Calculated properties

trigonal Se (P3₂21), biaxially strained by -0.8% in the (0001) plane by HSE06@PBE => calculated direct gap E_g,dir 0.986 eV [observed: unstrained Se (P3221): smallest direct gap 1.95 eV (at an unstated temperature)]